Computed values

At the DFT-PBEsol level, potassium lanthanum sulfide (KLaS₂) [R3̄m] (+3% [11̄00] uniaxial strain, lateral dimensions fixed) shows a lowest optical phonon at the zone centre (negative if imaginary) of 84.96 cm⁻¹, a mean electronic relative permittivity of 4.798 and a long-wavelength refractive index (mean over directions) of 2.190.
According to HISS, Ag₃SO₄F [P4̄3m] (16 GPa) has a calculated band gap of 3.5 eV.
According to DFT (LDA), Al5P2AsN2 [I-4m2] (at 3 GPa) has a lowest optical phonon at the zone centre (negative if imaginary) of 69.89 cm⁻¹, a mean electronic relative permittivity of 8.059 and a long-wavelength refractive index (mean over directions) of 2.839.
At the HISS+SOC level, Mg₂HfO₄ [Imma] shows a calculated band gap of 6.9 eV.
According to GW (G0W0 from r²SCAN), ordered Ba₀.₂₅Sr₀.₇₅C₂ [C2] has a calculated band gap of 4.4 eV.
At the PET-OMat-S (machine-learned potential) level, Ti₂Sn [P6̄2m] shows a volume of 19 Å³/atom. As measured, Ti2Sn (P63/mmc) has a volume of 17.81 Å³/atom (diffraction).
According to HSEsol+SOC, chalcopyrite-type zinc germanium diphosphide ((110) biaxial strain, ε = +0.5%) has a lowest optical phonon at the zone centre (negative if imaginary) of 100.6 cm⁻¹.
According to optB88-vdW, ordered RhCd₀.₅Zn₁.₅ [Cmmm] (remark: doubtful: it includes the strain energy of another functional's geometry) has an energy of formation of -0.2 eV/atom.